crystal	space group	case	method	volume [Å³/atom]	measured
Cu	Fm-3m, No. 225	-	r²SCAN	11	volume 11.60 Å³/atom (diffraction)
Cu3Co2Ni3	P-4m2, No. 115	-	PBEsol	11	-
Co8Ge5Si3	R3, No. 146	-	PBE	12	-
Hf2WMo3N6	P3m1, No. 156	at 4 GPa	PBEsol	10	-
AgScF4	P4/mmm	at 4 GPa	PBEsol	16	-
Ti4Ta3VC8	C2/m, No. 12	ε_[001] = -1.2%, uniaxial	PBE	10	-
Ag2CuSn	Pm, No. 6	ε_[010] = +1.6%, uniaxial	PET-MAD-S 1.6 (machine-learned potential)	17	-
cubic Laves phase LuAl2	Fd-3m	-	PBEsol	19	-